compound; space group; measured; method; average volume per atom [Å³ per atom]
diamond cubic Si; Fd-3m; volume = 20.02 Å³/atom (298 K, diffraction); WC; 20